BKS (force field) predicts that α-quartz SiO2 in P3221 has a volume of 12.7 Å³ per atom. Experimentally, it has a volume of 12.62 Å³/atom (diffraction).

PBEsol gives MoRh$_{3}$Al$_{2}$ in P4/mmm, #123 a volume of 13.5 Å³ per atom.